compound, space group, case, functional, remark, result, observed
β-cobalt, -, "(1 1 1) slab, thickness t = 16.0 Å", DFT-LDA, -, net magnetic moment μ 1.6 Bohr magnetons per atom, -
LaPt2GeSi, P4/nmm, "(100) surface, 8.7 Å film", PW91, -, DOS within ~0.2 eV of E_F 0.364 states/eV per atom, -
fluorite-type Al2Cu, Fm-3m, "(1 1 1) slab, thickness t = 6.6 Å", r2SCAN meta-GGA, -, DOS within ~0.2 eV of E_F 0.534 states/eV per atom, -
InAlO3, R32, "Cd substituting for Al (CdAl), 12.5% Cd-doped", DFT (PBE), -, total magnetic moment per cell 1 μ_B; largest single-site spin moment (m_max) 0.113 μ_B, -
RbKBrI, P4/mmm, "Ba substituting for Rb (BaRb), 12.5% Ba-doped", DFT (PBE), -, a 5.022 Å; c-axis length 7.241 Å; mean distance between the dopant and its 6 nearest neighbours 3.368 Å; per-atom volume change ΔV/V_0 1.885 %, -
B1 zinc oxide, -, "neutral Zn monovacancy (VZn), O-rich limit, 32-atom supercell", PW91, doubtful: it includes the strain energy of another functional's geometry, formation energy 1.5 eV, -
FeAlGaF9, P3m1, -, PET-OMat-S (machine-learned potential), -, bulk modulus K 108 GPa, -
hcp strontium, -, "(10-10) slab, thickness t = 10.9 Å", DFT (PBE), -, DOS within ~0.2 eV of E_F 1.417 states/eV per atom, -
Ni2GeSi, P21/m, "Co substituting for Ni (site 1 of 2), 12.5% Co", DFT (PBEsol), -, DOS within ~0.4 eV of E_F 0.297 states/eV per atom, -
HfSnGeSiO8, Pmmm, -, MACE-MPA-0 (machine-learned potential), -, Voigt–Reuss–Hill shear modulus 105.4 GPa; isotropic Young's modulus in the Voigt–Reuss–Hill (VRH) scheme 268.5 GPa; ω_max(Γ) of the simulation cell 871.6 cm⁻¹; ν_VRH 0.274; polycrystalline longitudinal elastic wave velocity v_l 7.113 km/s; v_t (polycrystal) 3.971 km/s, -
GeSb2Se4, R3m, "sheet, 1 layer", rev-vdW-DF2, doubtful, electron affinity 5.0 eV, -
Pt3AuBi2Sn2, P3m1, -, PET-MAD-S 1.6 (machine-learned potential), -, Voigt–Reuss–Hill shear modulus 28.69 GPa; isotropic Young's modulus in the Voigt–Reuss–Hill (VRH) scheme 78.25 GPa; ω_max(Γ) of the simulation cell 168.8 cm⁻¹, -
C54 titanium disilicide, -, "(0 0 1) slab, thickness t = 4.3 Å", WC, -, DOS within ~0.2 eV of E_F 0.783 states/eV per atom, -
cuprite (cuprous oxide), -, "(1 1 1) slab, thickness t = 10.0 Å", DFT (PBE), -, surface energy 0.7 J/m^2, -
SnGeBi2Sb2Te8, Cm, -, PBE+D3(BJ), -, ΔE_f -0.2 eV/atom, -
L10 NiCu, -, "(1 1 0) slab, thickness t = 3.5 Å", DFT-LDA, -, E_vac − E_F 5.3 eV, -
AuAgIn, F-43m, "neutral Au antisite on the Ag site (AuAg), 24 atoms per supercell", DFT (PBEsol), doubtful, DOS within ~0.4 eV of E_F 0.363 states/eV per atom, -
Ge3SSeTe, P3m1, "(11-20) slab, thickness t = 7.9 Å", DFT (PBEsol), -, average nearest-neighbor distance 2.546 Å; slab thickness between the outermost nuclei 6.474 Å; closest atom–atom distance 2.434 Å, -
GeSi5, P3m1, "(11-20) surface, 7.8 Å film, hydrogen-capped", AM05, doubtful: it includes the strain energy of another functional's geometry, excess energy per unit surface area vs. the bulk and free H2 molecules 0.173 J/m^2, -
CaMgO4, P21/c, -, DFT (PBEsol), -, closest atom–atom distance 1.486 Å, -
potassium bromide, Pm-3m, -, HSE06@PBE, -, theoretical widest gap in the density of states around E_F 5.129 eV; theoretical E_LUMO − E_HOMO 5.129 eV, "KBr (rock-salt, Fm-3m): band gap = 7.5 eV (approximate)"
Mn2Fe2Co, Cm, "(0 1 0) slab, thickness t = 3.6 Å", MACE-MPA-0 (machine-learned potential), -, surface energy 2.5 J/m^2, -
ordered Hf0.75Zr0.25O2, Amm2, "neutral Zr antisite on the Hf site (ZrHf) (site 2 of 2), 24 atoms per supercell", HSE06@PBE, -, theoretical widest gap in the density of states around E_F 6.329 eV; theoretical E_LUMO − E_HOMO 6.329 eV, -
Zr4Co7Si6, Im-3m, "Cu substituting for Co (6-fold site), 1 in 14", DFT (PBEsol), -, a 7.691 Å; mean distance between the dopant and its 6 nearest neighbours 2.566 Å; per-atom volume change ΔV/V_0 1.345 %, -
WSiGe, Cmmm, "As substituting for Si, 1 in 12", DFT-LDA, -, substitutional energy 1.0 eV, -
ordered Sn0.25Si0.75, C2/m, "(1 0 0) slab, hydrogen-terminated film, 6.6 Å thick", rev-vdW-DF2, -, VBM depth below vacuum 4.9 eV, -
ordered W0.5Mo0.5O3, P21/m, -, HSE06@PBE, -, theoretical widest gap in the density of states around E_F 2.633 eV; theoretical E_LUMO − E_HOMO 2.633 eV, -
cubic zinc selenide, -, "(1 1 0) slab, thickness t = 8.0 Å", DFT (PBE), doubtful: it includes the strain energy of another functional's geometry, surface energy 0.4 J/m^2, "surface energy = 0.6 J/m² ((110) face, fracture energy, fracture experiments)"
4H-cadmium iodide, -, "2D sheet, 2L", PBE+D3(BJ), -, theoretical minimum direct energy gap 2.498 eV, "CdI2 (P63mc): smallest direct gap = 3.8 eV (at an unstated temperature, by optical reflectivity, on a single crystal)"
ordered In0.75Ga0.25N, Pm, "neutral In antisite on the Ga site (InGa) (site 2 of 2), 32-atom supercell, elemental reference states", DFT (PBE), -, formation energy 1.0 eV, -
ordered Hf0.5Ti0.5Te2, P-3m1, "neutral H at an interstitial site (H_{i}), 24 atoms per supercell", r2SCAN+rVV10, -, DOS within ~0.4 eV of E_F 0.340 states/eV per atom, -
MgZnSn2O6, R3, -, r2SCAN meta-GGA, -, volume 11 A^3/atom, -